Computed values

Formula; Space group; expt.; Theory; Cell volume per atom [Å^3/atom]
InScNP; R3m; -; PET-MAD-S 1.6+D3(BJ) (machine-learned potential); 19.4
Cd2Zn2SSe3; Pm; -; MACE-MPA-0 (machine-learned potential); 25.9
ZrTiSi4; Amm2; -; PET-OMat-S (machine-learned potential); 15.6
L10 PdPt; P4/mmm; -; GGA-PBE; 15.4
In2GaAs2Sb; Imm2; -; MACE-MPA-0 (machine-learned potential); 29.6
TiSi4C5; Imm2; -; GFN1-xTB (tight binding); 11.3
rock-salt YN; Fm-3m; volume = 14.65 Å³/atom (diffraction); PET-OMAD-S+D3(BJ) (machine-learned potential); 14.0
rutile MoO2; P42/mnm; volume = 11.02 Å³/atom (diffraction); PET-OMAD-S (machine-learned potential); 10.8
CoMg2Zn2O5; Imm2; -; MACE-MPA-0 (machine-learned potential); 10.0
IrPtGe2; Pmn2_1; -; r2SCAN+rVV10; 15.8
Al3GaP3As; Cm; -; GGA-PBEsol; 20.9
CuAg3Br4; P-43m; -; GGA-PBEsol; 26.9